Within r²SCAN, MoFe₃Ir₁₂ (P4/mmm) is found to have a size of the spin moment per iron atom with spin-orbit interaction included of 3.27 μB.
Within r2SCAN+rVV10, SnBSe₃ (P1) is found to have a C11 of 91.8 GPa, a C12 of 10.3 GPa, a C13 of 12.9 GPa, a C22 of 41.1 GPa, a C23 of 6.3 GPa and a C33 of 41.9 GPa.
Within r2SCAN+rVV10, Ag₂CdSiTe₃S (Cm) is found to have an electron effective mass m* of 0.15 m_e.
Ag₆TeS₂ (C2/c) was studied in r²SCAN, where its shortest Ag–S distance equals 2.45 angstrom and its shortest Ag–Te distance equals 2.72 angstrom.
Within r²SCAN, AgTiF₆ (P-1) is found to have a volume per atom of 14 Å^3/atom. In experiments on it, the volume is 14.10 Å³/atom (diffraction).
Rb₂MnHf₂Se₆ (C2/m) was studied in r2SCAN+rVV10, where its centre of gravity of the occupied Se 4p states with respect to the top of the valence band equals -2.50 eV.
Within r²SCAN, Ba3Y2MoO9 (Immm) is found to have a mean Bader basin volume V_Bader of Ba of 23.7 Å^3, a mean Bader basin volume V_Bader of Y of 11.8 Å^3, a mean Bader basin volume V_Bader of Mo of 8.4 Å^3 and a mean Bader basin volume V_Bader of O of 14.4 Å^3.
Rb₂BeTe₂ (Ibam) was studied in HSE06, where its calculated min. direct gap equals 3.37 eV, its bandgap calculated with spin–orbit coupling (SOC) equals 3.12 eV and its calculated E_g^dir (with SOC) equals 3.18 eV.
Cu₂Si (Cmmm) was studied in r²SCAN (remark: metallic, and in good metals electrons carry most of the heat), where its ratio of bulk modulus to shear modulus equals 3.29, its longitudinal acoustic velocity equals 5.49 km/s, its transverse sound velocity equals 2.55 km/s, its Debye velocity equals 2.88 km/s, its Debye temperature (Θ_D) equals 375 K and its minimal lattice thermal conductivity (k_min) equals 1.1 W/mK.
Within r²SCAN, Ca2Ag5Zn5 (Pmmm) is found to have a C11 of 144 GPa, a C12 of 55.0 GPa, a C13 of 59.0 GPa, a C22 of 113 GPa, a C23 of 49.9 GPa and a C33 of 106 GPa.
Sr₃Al₂O₅Cl₂ (P2₁2₁2₁) was studied in r²SCAN, where its mean Bader basin volume V_Bader of Sr equals 17.8 Å^3, its mean Bader basin volume V_Bader of Al equals 3.5 Å^3, its mean Bader basin volume V_Bader of O equals 17.4 Å^3 and its mean Bader basin volume V_Bader of Cl equals 30.7 Å^3.
Within HSE06, cubic perovskite thallium magnesium trifluoride is found to have a calculated E_g of 5.2 eV.
Within r²SCAN, YAg₄Au (F-43m) is found to have a ħω_p of 3.86 eV, a root-mean-square Fermi velocity of 4.43 ×10⁵ m/s and a λ × ρ_0 of 17.1 ×10⁻¹⁶ Ω m².
Sc₃Fe₇Ga₂ (R-3m) was studied in r²SCAN, where its volume per atom equals 15 Å^3/atom.
C₁₃H₁₆AgBrN₂ (P-1) was studied in HSE06, where its calculated E_g equals 4.5 eV.
Within r2SCAN+U, AgMnHF6 (P1) is found to have an electron effective mass m_n* (density of states) of 1.5 m_e, a conduction-band effective DOS at room temperature of 4.7e+19 per cm³, an energy separation to the next conduction band of the same spin of 2.13 eV, a spin splitting between the conduction band edges of 3.80 eV, a valence-band hole effective mass of 1.5 m_e and a hole density-of-states effective mass of 2.1 m_e.